Simulation summary

1. CsInCl3 [I4/m], on the r2SCAN+rVV10 structure: G₀W₀@r2SCAN calculated smallest valence-to-conduction band separation at the same k-point 3.69 eV [expt.: optical gap 2.9 eV (charge-ordered distorted double perovskite, 300 K, optical absorbance in diamond anvil cell)]
2. Si, on the r2SCAN structure: HSE06 with spin-orbit coupling calculated smallest valence-to-conduction band separation at the same k-point 3.27 eV [expt.: smallest direct gap 3.4 eV (298 K, at Γ)]
3. K4Nb6O17 [Pna21], on the r2SCAN structure: B3LYP calculated smallest valence-to-conduction band separation at the same k-point 4.65 eV [expt.: band gap 3.4 eV (layered structure)]
4. Rb(H2SeO3)(HSeO3) [P212121], on the r2SCAN structure: G₀W₀@r2SCAN calculated smallest valence-to-conduction band separation at the same k-point 7.24 eV [expt.: optical gap 4.84 eV (single crystal, 293 K, optical absorption edge)]